DFT results

Formula & Space group & Case & Method & Remark & Mean atomic volume [Å^3/atom] & observed \\
\hline
hcp Y & P63/mmc & +1.5% uniaxial strain along [11-20] & DFT (r2SCAN) & - & 34 & unstrained Y (P63/mmc): volume = 33.18 Å³/atom (diffraction) \\
Ti2CuAl & P4/mmm & +1% biaxial strain in the (001) plane & DFT (r2SCAN) & - & 15 & - \\
Zn$_{2}$As$_{3}$I & C2/c & - & PBE+D3 & - & 24 & - \\
titanium(IV) oxide-II & - & - & GFN1-xTB (tight binding) & - & 9 & TiO2 (P42/mnm): volume = 10.39 Å³/atom (300 K, diffraction) \\
Pb2GeSi5 & Cm & - & DFT-LDA & - & 23 & - \\
monoclinic hafnium(IV) oxide & - & - & MACE-MPA-0 (machine-learned potential) & - & 12 & volume = 11.53 Å³/atom (diffraction) \\
rhombohedral ordered CdZr$_{0.5}$Ti$_{0.5}$O$_3$ & R3 & - & SevenNet-0 (machine-learned potential) & - & 13 & - \\
WTiO$_{5}$ & Pmn2$_{1}$ & - & PET-OMat-S (machine-learned potential) & - & 14 & - \\
NiCoFe$_{2}$ & Pmma & under biaxial strain of +3% in the (010) plane & DFT (PBEsol) & - & 11 & - \\
Al$_{5}$GaP$_{3}$As$_{3}$ & P3m1 & under biaxial strain of +1% in the (0001) plane & PET-OMat-S (machine-learned potential) & - & 23 & - \\
AlGa$_{4}$NAs$_{4}$ & R3m & - & GFN1-xTB (tight binding) & - & 21 & - \\
AlCoTi$_{4}$N$_{2}$ & P$\bar{6}$m2 & -1.5% uniaxial strain parallel to [0001] & WC & - & 12 & - \\
LaNbSe4 & I41/a & - & DFT (PBE) & - & 29 & - \\
vacancy-ordered double perovskite Rb$_{2}$SeBr$_{6}$ & Fm$\bar{3}$m & - & DFT-LDA & - & 30 & - \\
double perovskite ReMn$_{2}$FeO$_{6}$ & - & - & PBE+U & - & 11 & - \\
WNbS$_{4}$ & P$\bar{6}$m2 & - & PBE+D3(BJ) & - & 18 & - \\
simple cubic elemental silicon & - & - & SCC-DFTB (tight binding) & - & 17 & Si (Fd-3m): volume = 20.02 Å³/atom (diffraction) \\
Ta$_{3}$PbC$_{2}$Ge$_{2}$ & Cmm2 & - & DFT (r2SCAN) & - & 20 & - \\
In$_{12}$CuAg$_{2}$Au & Pmm2 & external pressure of 0.5 GPa & DFT (PBEsol) & - & 24 & - \\
SnPt$_{2}$Li & P6$_{3}$/mmc & under biaxial strain of +0.75% in the (0001) plane & DFT (r2SCAN) & - & 18 & - \\
In2GaAl3N6 & Cm & -2.25% biaxial strain in the (001) plane & DFT (PBEsol) & - & 12 & - \\
WReO6 & P4/mbm & - & MACE-MPA-0 (machine-learned potential) & - & 14 & - \\
Pb$_{3}$Sn$_{2}$SeTe$_{4}$ & Cm & - & PET-MAD-S 1.6 (machine-learned potential) & - & 33 & - \\
CuO & P42/mmc & - & MACE-MPA-0 (machine-learned potential) & - & 11 & CuO (C2/c): volume = 10.11 Å³/atom (diffraction) \\
Mn$_{5}$O$_{8}$ & C2/m & under biaxial strain of +2% in the (001) plane & DFT (PBEsol) & doubtful: this method may have relaxed the cell to another structure than the given one & 10 & unstrained Mn5O8 (C2/m): volume = 10.42 Å³/atom (diffraction) \\
MoVHf$_{2}$Si$_{4}$ & Pmmm & - & DFT (PBE) & - & 16 & - \\
YZn2 & Fd-3m & - & DFT (PBEsol) & - & 18 & - \\
CdF2 & P42/mnm & at 2.5 GPa & PET-OMAD-S+D3(BJ) (machine-learned potential) & - & 15 & CdF2 (Fm-3m) at ambient pressure: volume = 13.03 Å³/atom (diffraction) \\
SnGe & Cm & - & DFT (r2SCAN) & - & 29 & - \\
hafnium zirconate & R$\bar{3}$m & - & MACE-MPA-0 (machine-learned potential) & - & 11 & - \\
Ag$_{2}$WTiS$_{4}$ & P3m1 & external pressure of 1 GPa & DFT (PBE) & - & 18 & - \\
Fe$_{4}$CaSr$_{3}$O$_{8}$ & Pmmm & - & PBE+U & - & 14 & - \\